Computed values

Cu3AgCd2Si2Se4Te4 (space group C2); r2SCAN; mean atomic volume 26.0 Å³ per atom
Fe4Pt3Ni (space group Pmmm); PBEsol; mean atomic volume 12.8 Å³ per atom
LiH2OCl (space group Pmma); PBEsol; mean atomic volume 10.9 Å³ per atom [measured: LiH2OCl (Cmcm): volume 11.10 Å³/atom (diffraction)]
Al2B2P3As (space group P3m1); rSCAN; mean atomic volume 16.4 Å³ per atom
Sr4As2ClBr (space group P-1), at 3 GPa; PBEsol; mean atomic volume 28.4 Å³ per atom
GeC (space group P6_3/mmc), -1.2% uniaxial deformation along [0001]; GFN1-xTB (tight binding) (remark: doubtful: it relaxed to a cell whose proportions differ from the given one's by over 8%); mean atomic volume 19.0 Å³ per atom
Bi3AsTe6 (space group R3m); GFN1-xTB (tight binding); mean atomic volume 28.7 Å³ per atom
Mo2ZnO4 (space group Fd-3m); r2SCAN; mean atomic volume 11.1 Å³ per atom